1. GaNbO₄ (P2/c): r2SCAN V/N 11 Å³/atom; vs lab value: GaNbO4 (C2): volume 12.59 Å³/atom (diffraction)
2. ScHI₂ (R3m): rVV10 (remark: without LO-TO splitting) highest phonon wavenumber at q = 0 (without LO–TO splitting) 871 1/cm
3. ordered Al₀.₇₅Ga₀.₂₅GeSe (R-3m): HSE06+D3 total energy with respect to the Pm-ordered phase -0.798 meV per atom
4. ordered Nb₀.₃Ta₀.₇ (C2/m): LDA DOS within ~0.2 eV of E_F 1.400 states/eV per atom
5. ordered MgSn₀.₅Si₀.₅As₂ (I-4), +1% isotropic strain within the (100) plane: GLLB-SC calculated minimum direct energy gap 2.099 eV
6. C₁₀H₁₀FeN₄O₁₀ (P-1), under 4.5 GPa pressure: rVV10 maximum spin magnetic moment on a single atom 3.490 μB
7. MnB₄ (Immm), +1.5% biaxial (001) strain at constant perpendicular cell length: PBEsol total magnetic moment per atom 0.1 μB/atom
8. B1 HfN, uniaxial strain ∥ [111]: +2.4%: WC DOS within ~0.2 eV of E_F 0.304 states/eV per atom, average electron speed at the Fermi level 10.57 10⁵ m/s, energy difference ΔE with respect to the unstrained lattice 6.455 meV per atom, uniaxial normal stress (compression negative) 7.644 GPa
9. ordered In₀.₂₅Al₀.₇₅As₀.₁₂₅P₀.₁₂₅Sb₀.₇₅ (Cm), -4.5% biaxial (001) strain at constant perpendicular cell length: HSE06 calculated minimum direct energy gap 0.663 eV, average in-plane normal stress (+ tensile, − compressive) -7.599 GPa
10. FePd₂Ni (P2/m): revTPSS total magnetic moment per atom 1.1 μB/atom
11. Fe₂PdPt₆ (C2/m): r2SCAN total magnetic moment per atom 1.0 μB/atom
12. Sc2AsSb (Imma): r2SCAN ΔH_f -1.3 eV/atom
13. NbIrCo2 (Amm2), +1% uniaxial strain along [010]: r2SCAN longest Co–X distance (X = first-shell neighbor) 2.868 Å, average strain perpendicular to the loading direction -0.268 %
14. Bi₂O₂Se (Immm), same cell size and shape as Bi₂O₂S: N12 onset energy of strong light absorption (abs. coeff. 10/μm) 1.841 eV, reflectivity R(λ = 589 nm) 40.65 %, refractive index at 589 nm 4.375, optical constant k at λ = 589 nm 0.772, refractive index at 193 nm 1.129, optical constant k at λ = 193 nm 2.070
15. ordered Zr₀.₁₂₅Ti₀.₈₇₅S (P-6m2): r2SCAN D_calc 4.636 g cm⁻³, average nearest-neighbor distance 2.486 Å, unit-cell edge length a 6.592 Å, unit-cell parameter c 6.499 Å, average nearest-neighbor distance at the 6-coordinate Zr site 2.553 Å
16. AgCu (P4/mmm): PBEsol ΔH_f 0.1 eV/atom